## GeS₂ [P4₂/nmc]
RPBE+D3 results
ΔE_f: -0.37 eV per atom
expt.: GeS2 (phase not stated): formation enthalpy = -125.4 kJ/mol (298 K)

## ordered Mg₀.₅Zn₀.₅O [R3m], +1.5% biaxial strain in the (0001) plane
rigid-ion Morse (force field) results
atomic volume: 12.1 Å^3/atom

## ordered PtNiGe₀.₅Si₁.₅ [Pm]
GGA-PBE results
near-Fermi-level density of states (DOS, window half-width ≈ 0.2 eV): 0.281 states/eV per atom

## ordered MgSn₀.₅Ge₀.₅O₃ [R3]
rigid-ion Morse (force field) results
C44: 57.76 GPa
polycrystalline Poisson's ratio ν (Hill average): 0.294
polycrystalline longitudinal elastic wave velocity v_l: 7.188 km s⁻¹
S-wave velocity of the polycrystalline material: 3.885 km s⁻¹
Debye temperature Θ_D from the average sound velocity: 586.5 K

## NbS₂Cl₂ [C2/m], -1.2% uniaxial strain along [001]
WC results
remark: doubtful
electron band mass: 2.35 m₀

## ZnCoO₂ [P3m1], +1.5% biaxial strain in the (0001) plane
GGA-PBEsol results
remark: not the ground state
mean Fermi velocity ⟨v_F⟩: 1.100 10⁵ m/s
highest spin magnetic moment among all atomic sites: 2.469 μ_B

## ordered W₀.₂₅Mo₀.₇₅Ni [P-6m2]
LDA results
near-Fermi-level density of states (DOS, window half-width ≈ 0.2 eV): 1.009 states/eV per atom

## ilmenite TiCdO₃, +1% biaxial strain in the (0001) plane
GGA-PBEsol results
remark: without LO-TO splitting
ω_max(Γ): 665 cm^-1
expt.: unstrained TiCdO3 (R-3): highest zone-centre phonon = 694 cm⁻¹ (powder, Raman spectroscopy)

## AlCo₄Ge₃ [R3]
MACE-MPA-0 (machine-learned potential) results
B_0: 172 GPa

## Ni₂PdPtSi₄ [Pm]
GGA-PBEsol results
atomic volume: 13.4 Å^3/atom

## CoRhRuTa [Pmmm], at 2.5 GPa
WC results
near-Fermi-level density of states (DOS, window half-width ≈ 0.2 eV): 0.936 states/eV per atom
mean Fermi velocity ⟨v_F⟩: 3.744 10⁵ m/s

## TaMoSTe₃ [P3m1]
GGA-PBE results
remark: doubtful: it includes the strain energy of another functional's geometry
ΔE_f: -0.44 eV per atom

## SnTiS₄, atomically thin sheet, +3% uniaxial strain along a shortest lattice vector, other dimensions held
GGA-PBE results
EA: 6.32 eV

## SnCr₃P [P-42₁m], on the lattice of Cr3GeP
GGA-PBEsol results
mean nearest-neighbour distance: 2.274 Å
mean Sn-site bond distance (CN = 14): 2.844 Å

## Ga₂ScLi₃S₆, atomically thin sheet, on the lattice of Li3AlGa2S6
GGA-PBE results
ionization energy: 7.09 eV

## GaSe, atomically thin sheet, on the lattice of GaTe
HSE06@PBE results
computed energy band gap: 1.62 eV